First-principles data

VS2 (space group Pa-3)
functional: r²SCAN
remark: without LO-TO splitting
highest optical phonon frequency at Γ: 408 cm^-1
lab value: VS2 (P-3m1): highest zone-centre phonon = 390 cm⁻¹ (powder, 5 K, far-infrared absorption in a CsI pellet)

ScCoPdIn (space group F-43m)
functional: r2SCAN+rVV10
E_f: -0.58 eV atom⁻¹

CaAg3Si2 (space group Cmmm), at the lattice parameters of CaAg3Ga2
functional: optB88-vdW
N(E) within ~0.2 eV of E_F: 0.371 states/eV per atom

B2 IrAl (space group Pm-3m), -2.25% uniaxial strain along [001], other dimensions held
functional: r²SCAN
remark: without LO-TO splitting
highest optical phonon frequency at Γ: 311 cm^-1

Ga7Sb5As2 (space group R3m), at p = 4 GPa
functional: PBE0+SOC
calculated band gap: 0.72 eV

AgCuGa2O4 (space group P-6m2), -3.6% (0001) biaxial strain, out-of-plane dimension fixed
functional: HSE
calculated minimum direct band gap: 3.331 eV
strain energy per atom: 35.20 meV atom⁻¹
average in-plane stress (tensile positive): -14.78 GPa

M-YTaO4 (space group C2/c), +2% uniaxial strain along [100]
functional: PET-OMAD-S (machine-learned potential)
V/N: 12.2 Å^3/atom
lab value: unstrained YTaO4 (P2/c): volume = 12.25 Å³/atom (diffraction)

PdAu2In4 (space group R-3m)
functional: HSE
E_f: -0.34 eV atom⁻¹

Cu3TaSe3Te (space group R3m)
functional: PET-OMAD-S+D3(BJ) (machine-learned potential)
V/N: 21.1 Å^3/atom

Ba2AuAlO4 (space group P4/mmm)
functional: MACE-MPA-0 (machine-learned potential)
V/N: 16.3 Å^3/atom

MgTaAu2 (space group P4/mmm)
functional: GGA-PBEsol
E_f: -0.29 eV atom⁻¹

Cu3PSe4 (space group P-43m), biaxially strained by +1% in the (001) plane
functional: r²SCAN
V/N: 20.6 Å^3/atom
lab value: unstrained Cu3PSe4 (Pmn21): volume = 20.39 Å³/atom (diffraction)

GeSi5 (space group I-4m2), -1.6% strain applied along the [001] axis
functional: GGA-PBEsol
strain energy per atom: 1.883 meV atom⁻¹
σ (uniaxial, tension positive): -1.819 GPa

Rb3Cr3Se5S (space group Cm)
functional: HSE
calculated band gap: 1.76 eV

SnSe (space group P3m1), biaxially strained by +2.4% in the (0001) plane
functional: DFT-LDA
remark: doubtful: it relaxed to a cell whose proportions differ from the given one's by over 8%
N(E) within ~0.2 eV of E_F: 0.164 states/eV per atom
mean Fermi velocity ⟨v_F⟩: 6.045 10⁵ m/s
strain energy per atom: 5.185 meV atom⁻¹
average in-plane stress (tensile positive): 1.251 GPa

TiNb3Mo2C3 (space group P3m1)
functional: revTPSS
N(E) within ~0.2 eV of E_F: 0.530 states/eV per atom

Zr5Mo (space group C2/m), +2.4% (001) biaxial strain, out-of-plane dimension fixed
functional: GGA-PBEsol
calculated band gap: 0.00 eV

Bi4Sb2Se3 (space group P-3m1), at the lattice parameters of Bi4As2Se3
functional: PET-MAD-S 1.6+D3(BJ) (machine-learned potential)
remark: without LO-TO splitting
highest optical phonon frequency at Γ: 173 cm^-1

MgZnCd2Te4 (space group Cm), biaxially strained by +1.5% in the (010) plane
functional: GLLB-SC
calculated band gap: 1.72 eV

LaCu4In (space group F-43m), +2% biaxial strain in the (001) plane
functional: PET-OMat-S (machine-learned potential)
remark: without LO-TO splitting
highest optical phonon frequency at Γ: 205 cm^-1

Cd2Sb2O7 (space group C2/m)
functional: HSE
calculated band gap: 2.73 eV

IrAsTe (space group Pmn21)
functional: r²SCAN
remark: doubtful: the gap is so narrow that the bands may be inverted
harmonic mean of the directional hole effective masses: 0.269 m0

ZnO, +3% shear deformation between [1-100] and [11-20]
functional: GGA-PBEsol
strain energy per atom: 1.299 meV atom⁻¹
τ_shear: 1.180 GPa

K2InGaH4 (space group Amm2)
functional: optB88-vdW
V/N: 20.0 Å^3/atom

Li3H3As2 (space group Pm)
functional: AFQMC
E_coh: 2.576 eV atom⁻¹

Ca3Sb2S4Te2 (space group R-3m), biaxially strained by -0.75% in the (0001) plane
functional: rVV10
lowest optical phonon frequency at Γ (imaginary shown as negative): 25.20 cm^-1

A15 V3Ge (space group Pm-3n), -1.5% uniaxial strain along [001]
functional: TM
N(E) within ~0.2 eV of E_F: 1.452 states/eV per atom
strain energy per atom: 2.406 meV atom⁻¹
σ (uniaxial, tension positive): -4.285 GPa

La3C2 (space group P-3m1)
functional: GGA-PBEsol
in-plane ρλ product: 22.87 10⁻¹⁶ Ω m²
ρ_0 × λ (∥ c): 72.13 10⁻¹⁶ Ω m²
VRH Poisson's ratio: 0.321

Sn2As2Te5 (space group P-3m1), biaxially strained by -1% in the (0001) plane
functional: rVV10
remark: without LO-TO splitting
highest optical phonon frequency at Γ: 168 cm^-1

VMoF6 (space group R-3), +1.5% strain applied along the [11-20] axis
functional: HSE
avg. transverse strain ε_T: -0.148 %

CsAlTe2 (space group C2)
functional: PET-OMAD-S (machine-learned potential)
remark: doubtful
bulk modulus: 6 GPa

TaNbAu2 (space group P4/mmm)
functional: r²SCAN
ab-plane electron-phonon resistivity at room temperature: 12.32 μΩ·cm
ρ_c (phonon-limited, 300 K): 19.46 μΩ·cm
total EPC strength λ: 0.440
conduction-electron mean free path at room temperature: 7.075 nm